Simulation summary

With HSE06@PBE, we obtain for orthorhombic GeO4Si [No. 20] a calculated min. direct gap of 6.095 eV.

With PBEsol, we obtain for Bi_{Sn} in monoclinic GeO8Si2Sn [No. 6] (1 of 4 replaced) (remark: doubtful: the moment doesn't fit the electron count, so bands are partly filled on this k-mesh) a net spin magnetic moment per cell of 0.888 μ_B and a largest on-site spin moment of 0.188 μ_B.

Calculations on tetragonal strontium scandium sulfide (Sr3Sc2S6) [No. 139] with PBE yield a hole eff. mass (directional harmonic avg.) of 0.584 mₑ.

With PBEsol, we obtain for rock-salt lanthanum monotelluride a unit cell dimension a of 6.385 Å, a volumetric mass density of 6.801 g/cm3, a ⟨dNN⟩ of 3.192 Å and a shortest interatomic contact of 3.192 Å. In the lab, it shows a = 6.436 Å (diffraction) and a density of 6.68 g/cm³ (cubic, theoretical density).

Calculations on the (001) surface of Co [Fm-3m] (15.6 Å film) with PBEsol yield a ⟨dNN⟩ of 2.424 Å, a slab thickness d between the centres of the outermost atoms of 13.73 Å and a shortest interatomic contact of 2.400 Å.

Calculations on a 2D slab of tetradymite-type Sb2SeTe2 (2-layer) with HSE06 yield a calculated min. direct gap of 0.659 eV. Experiment gives bulk Sb2SeTe2 (R-3m) a band gap of 0.34 eV (296 K, optical transmission).

Calculations on the (111) surface of fcc palladium (film 13.7 angstroms in thickness) with PBE yield a surface energy γ of 1.30 J/m2. When Pd (fcc, Fm-3m) is measured, the mean surface energy is 2.1 J/m².

Calculations on monoclinic GeNa4S6Si [No. 8] with PBEsol (remark: doubtful: it includes the strain energy of another functional's geometry) yield an E_form of -0.91 eV/atom.

Calculations on the (001) surface of perovskite YTiO3 [Pnma] (7.8 Å film) with PBEsol yield a WF of 3.00 eV.

With r2SCAN+SOC, we obtain for N_{i}^× in hexagonal Lu-Th-Al compound LuThAl6 [No. 187] (24-atom simulation cell, with respect to the elemental phases) (remark: doubtful: it includes the strain energy of another functional's geometry) a defect formation enthalpy ΔHf of -0.88 eV.

With PBE, we obtain for the (001) surface of orthorhombic Ge2Si4Ta3 [No. 21] (film 20.0 angstroms in thickness) a ⟨dNN⟩ of 2.578 Å, a slab thickness d between the centres of the outermost atoms of 18.14 Å and a shortest interatomic contact of 2.508 Å.

Calculations on monoclinic Ag2BiCsK3Sb [No. 6] with r2SCAN+rVV10 yield an average electron effective mass of 0.24 mₑ.